Q: What does N12 give for LaYCuZn (No. 99) (remark: without LO-TO splitting)?
A: The highest phonon wavenumber at q = 0 (without LO–TO splitting) is 149 cm^-1.

Task: estimate the HSE06 result for Ni2In2Ge (P-3m1) (remark: doubtful: it includes the strain energy of another functional's geometry).
Answer: E_f -0.2 eV atom⁻¹

Q: What does r2SCAN give for AgCd2BO4 (I-42m) (on the lattice of AgZn2BO4)?
A: The mean nearest-neighbour (NN) spacing is 1.692 Å and the average distance from the Cd site to its 4 nearest neighbors is 2.053 Å.

Q: What does PET-OMat-S (machine-learned potential) give for V4WFe (Cmmm)?
A: The cell volume per atom is 13 Å3/atom.

Task: estimate the MS2 result for RuGa2 (Fddd) (at 1.5 GPa).
Answer: theoretical lowest direct bandgap 1.148 eV

Q: What does PBEsol give for SrAg5 (F-43m) (at 2 GPa) (remark: without LO-TO splitting)?
A: The highest phonon wavenumber at q = 0 (without LO–TO splitting) is 243 cm^-1.

Task: estimate the PBEsol result for BeNa₂I₃Br (No. 8).
Answer: cell volume per atom 34 Å3/atom

Q: What does LDA+U give for ZnO (No. 131) (remark: without LO-TO splitting)?
A: The highest phonon wavenumber at q = 0 (without LO–TO splitting) is 645 cm^-1.
As measured, ZnO (P63mc) has a highest zone-centre phonon of 551.7 cm⁻¹ (single crystal, 10 K, inelastic neutron scattering).

Task: estimate the optB88-vdW result for Ca4Pt2FeNiN2 (I4/mmm).
Answer: net spin moment 0.2 μB per atom

Q: What does PET-OMAD-S (machine-learned potential) give for LaScNi₂Sn₂ (No. 164)?
A: The cell volume per atom is 20 Å3/atom.

Q: What does PBEsol give for TiPt₃ (No. 139)?
A: The cell volume per atom is 15 Å3/atom.
As measured, TiPt3 (P-3m1) has a volume of 14.61 Å³/atom (diffraction).

Q: What does r2SCAN give for MgTaNi₂ (No. 225) (remark: without LO-TO splitting)?
A: The highest phonon wavenumber at q = 0 (without LO–TO splitting) is 327 cm^-1.

Task: estimate the DD-r2SCANH result for Sn₃GeO₈ (No. 115) (at p = 5 GPa).
Answer: theoretical electronic band gap 4.4 eV

Task: estimate the PBEsol result for K3NaCl4 (Cmmm).
Answer: transverse wave speed cT in a polycrystalline solid 2.273 km s⁻¹ and Debye characteristic temperature from elastic data 247.0 K

Q: What does r2SCAN give for BaMgGeSe₄ (No. 125)?
A: The static dielectric constant is 7.

Task: estimate the HSE06 result for HfNbAg (No. 129).
Answer: DOS near EF (about ±0.2 eV) 0.628 states/eV per atom

Task: estimate the MACE-MPA-0 (machine-learned potential) result for MnLi5 (Cmmm) (on the lattice of MnPt5).
Answer: lowest optical phonon frequency at Γ (imaginary shown as negative) 171.4 cm^-1

Task: estimate the GAM result for CrO₂ (No. 225) (at the lattice parameters of WO₂) (remark: without LO-TO splitting).
Answer: highest phonon wavenumber at q = 0 (without LO–TO splitting) 437 cm^-1
When unstrained CrO2 (P42/mnm) is measured, the highest zone-centre phonon is 682 cm⁻¹ (polarized Raman spectroscopy).

Task: estimate the rSCAN result for Sn₃Si₆C (No. 44) (at p = 1 GPa).
Answer: DOS near EF (about ±0.2 eV) 0.119 states/eV per atom

Q: What does BLYP give for cubic perovskite CsMgCl₃ (No. 221)?
A: The cell volume per atom is 28 Å3/atom.

Task: estimate the HSE03 result for ScInAl₂N₄ (No. 12).
Answer: theoretical lowest direct bandgap 3.040 eV

Q: What does r2SCAN give for VAu₅ (No. 10) (under biaxial strain of +0.75% in the (001) plane)?
A: The a-axis lattice constant is 4.208 Å, the unit cell dimension b is 4.066 Å, the c is 6.413 Å, the crystallographic density Dx is 16.58 g/cc, the mean nearest-neighbour (NN) spacing is 2.836 Å and the shortest V–neighbor distance in the first coordination shell is 2.835 Å.

Q: What does HSE06 give for ThSiSe (No. 139) (shear strain of +4.5% between the [110] and [001] directions)?
A: The lowest optical phonon frequency at Γ (imaginary shown as negative) is -244.4 cm^-1.

Task: estimate the HSE06 result for InAl₃N₃As (No. 160) (+1.5% equibiaxial strain in (0001), other strain components zero).
Answer: theoretical electronic band gap 0.0 eV